| compound | space group | system | functional | remark | result | expt. |
|---|---|---|---|---|---|---|
| Cd4MgZnN4 | P4/nmm | 2 + 2 superlattice | SevenNet-l3i5 (machine-learned potential) | - | formation energy from the elements 0.4 eV/atom | - |
| GaSb | - | - | PBE | - | G_VRH 28.65 GPa; VRH-averaged elastic modulus E 70.84 GPa; elastic stiffness coefficient c11 71.93 GPa; elastic stiffness coefficient c12 31.15 GPa; elastic stiffness coefficient c44 35.99 GPa; ν_VRH 0.236 | shear modulus 35.4 GPa (zincblende, isotropic polycrystal average), Young's modulus 88 GPa (zincblende, isotropic polycrystal average), C11 88.4 GPa (at 298 K, from ultrasonic wave velocities), C12 40.3 GPa (at 298 K, from ultrasonic wave velocities), C44 43.3 GPa (cubic, 298 K), Poisson's ratio 0.248 (isotropic average of measured elastic constants) |
| BiSbSeTe2 | - | freestanding sheet, bilayer, 0° twist, Te atop Te | HSE06 | doubtful | E_vac − E_VBM 5.1 eV | - |
| rutile HfO2 | P4_2/mnm | - | PBEsol | - | atomic volume 12 Å^3/atom | HfO2 (P21/c): volume 11.53 Å³/atom (diffraction) |
| MoSTe | - | freestanding sheet | HSE06 | doubtful | E_vac − E_VBM 4.8 eV | - |
| ordered WS1.5Se0.5 | P3m1 | - | GFN1-xTB (tight binding) | - | CBM effective mass 0.60 m_0 | - |
| ordered In0.5Ga0.5P0.5Sb0.5 | P3m1 | - | LAK | - | density of electronic states g(E) within roughly 0.4 eV on either side of the Fermi level 0.123 states/eV per atom | - |
| ordered Ba0.5Sr0.5Cl2 | P4/mmm | (1,1) superlattice | PBE | - | CBM effective mass 0.49 m_0 | - |
| In2GaAs3 | I-4m2 | - | r2SCAN | - | formation energy from the elements -0.4 eV/atom | - |
| W2N | R-3m | - | r2SCAN+rVV10 | - | density of electronic states g(E) within roughly 0.4 eV on either side of the Fermi level 0.530 states/eV per atom | - |
| TaInS2 | P-6m2 | - | rSCAN | - | density of electronic states g(E) within roughly 0.4 eV on either side of the Fermi level 0.314 states/eV per atom | - |
| δ-NbNi3 | - | - | PET-OMat-S (machine-learned potential) | - | atomic volume 12 Å^3/atom | volume 12.32 Å³/atom (diffraction) |
| Au2Pd2In3Sn | Pmm2 | - | PBE | - | formation energy from the elements -0.3 eV/atom | - |
| CsNaAu2 | P4/mmm | - | PBEsol | - | atomic volume 27 Å^3/atom | - |
| In2GaSb3 | I-4m2 | - | PBE | - | formation energy from the elements -0.1 eV/atom | - |
| In2GaAsPSb | Pm | (1,1) superlattice | PBEsol | - | formation energy from the elements -0.1 eV/atom | - |